Computed values

| Compound | Space group | Case | Theory | Remark | Result | measured |
|---|---|---|---|---|---|---|
| Ti₂CN | P4/mmm, tetragonal | (110) facet, 12.9 Å film | r²SCAN | - | DOS within ~0.2 eV of E_F 0.302 states/eV per atom | - |
| Al₂BN₃ | - | atomically thin sheet | GGA-PBEsol | - | average in-plane Young's modulus of the sheet 147.9 N/m | - |
| Ga3P2Sb | P3m1 | - | r²SCAN | - | calculated highest occupied to lowest unoccupied eigenvalue gap 0.050 eV | - |
| ZrTi2N3 | I4/mmm | - | optB86b-vdW | - | DOS within ~0.4 eV of E_F 0.416 states/eV per atom | - |
| NiAg | R-3m | Pt substituting for Ag, 1 in 16 | GGA-PBE | - | maximum site-projected spin moment 0.422 Bohr magnetons | - |
| ScInN2 | P3m1 | O substituting for N (site 4 of 6), 1 in 18 | MACE-MPA-0 (machine-learned potential) | - | substitution energy -2.84 eV | - |
| CdZn₄S₄Te | R3m, rhombohedral | - | GGA-PBE | - | a-axis lattice constant 4.019 Å; unit-cell edge length c 49.56 Å; crystal density 4.525 g/cm3; mean distance to the closest neighbouring atom 2.407 Å; minimum distance between any two atoms 2.342 Å | - |
| alpha-Ga2O3 | R-3c | (0001) surface, 4.5 Å film | r2SCAN+rVV10 | doubtful: it includes the strain energy of another functional's geometry | surface energy σ 1.55 J/m^2 | - |
| Mg₃ZnO₄ | R-3m, rhombohedral | neutral Hᵢ defect, 32-atom cell | WC | doubtful | total spin moment per cell 0.125 Bohr magnetons; maximum site-projected spin moment 0.021 Bohr magnetons | - |
| ZrTiO4 | P2/c | (010) surface, 11.0 Å film | HSE | - | calculated direct band gap 4.381 eV | bulk ZrTiO4 (alloy, Pbcn): band gap 3.65 eV (diffuse reflectance at room temperature) |
| WMoS2Te2 | P3m1 | neutral W-on-Mo antisite (next to 6 S), 36-atom cell | PBE+D3(BJ) | - | average outward displacement of the defect's nearest neighbors -0.006 Å; greatest distance moved by any host atom 0.010 Å | - |
| Li₂Fe₂PAs | Cmm2, orthorhombic | neutral Fe_P defect, under +1% of biaxial strain in the (110) plane, 24-atom cell, from the pure elements | DFT-LDA | doubtful: it includes the strain energy of another functional's geometry | E_form 4.55 eV | - |
| cubic lithium bismuthide | - | Pb_Li defect (next to 4 Bi and 4 Li), 1 in 24 | PBE+D3(BJ) | doubtful | total spin moment per cell 0.000 Bohr magnetons; maximum site-projected spin moment 0.000 Bohr magnetons | - |
| Sn₃Si₅C₄Ge₄ | P3m1, trigonal | neutral V_Sn defect (next to 3 C), 48-atom cell, from the pure elements | r²SCAN | - | E_form 1.76 eV | - |
| In₂AlP₃ | Cc, monoclinic | (010) facet, 18.2 Å film | HSE06@PBE | - | calculated energy band gap 1.83 eV | - |
| TiNbGeSi₃ | C2, monoclinic | (100) facet, 6.3 Å film | GGA-PBE | - | DOS within ~0.2 eV of E_F 0.587 states/eV per atom | - |
| MgZn₇S₈ | P3m1, trigonal | - | GGA-PBE | - | crystal density 3.729 g/cm3; mean distance to the closest neighbouring atom 2.363 Å; a-axis lattice constant 7.742 Å; unit-cell edge length c 6.335 Å; mean separation ⟨d⟩ between zinc and its 4 closest neighbors 2.363 Å; mean separation ⟨d⟩ between magnesium and its 4 closest neighbors 2.437 Å | - |
| In₂Al₅ | C2/m, monoclinic | (100) facet, 4.5 Å film | GGA-PBE | - | vacuum work function 3.93 eV | - |
| HfTaTe₄ | P2/m, monoclinic | Sb_Te defect (next to 2 Hf and 1 Ta), 1 in 16 | DFT-LDA | doubtful: the cells may differ in a second way, such as a distortion that only some of them made, so their differences needn't come from the stated change | DOS within ~0.4 eV of E_F 0.469 states/eV per atom | - |
| CoFe | Cmmm, orthorhombic | (010) facet, 16.2 Å film | GGA-PBE | - | DOS within ~0.2 eV of E_F 0.883 states/eV per atom; spin polarisation of the electronic states near the Fermi level -63.92 %; maximum site-projected spin moment 2.848 Bohr magnetons | - |
| C (carbon) | Fd-3m, cubic | (110) facet, 18.9 Å film, hydrogen-capped | PBE+D3 | - | ionisation energy 2.95 eV | - |
| GeSe₂ (germanium diselenide) | Fdd2, orthorhombic | (010) facet, 22.1 Å film | GGA-PBE | - | mean distance to the closest neighbouring atom 2.399 Å; film thickness measured between the outermost atomic centers 20.60 Å; minimum distance between any two atoms 2.378 Å | - |
| TiNbC₂ | R-3m, rhombohedral | neutral V_Nb defect, 28-atom cell, from the pure elements | GGA-PBE | - | E_form 6.23 eV | - |
| K₃Au₃Sb₂ | R-3m, rhombohedral | - | r2SCAN+D3(BJ) | - | mean atomic volume 29.5 Å^3/atom | volume 29.83 Å³/atom (diffraction) |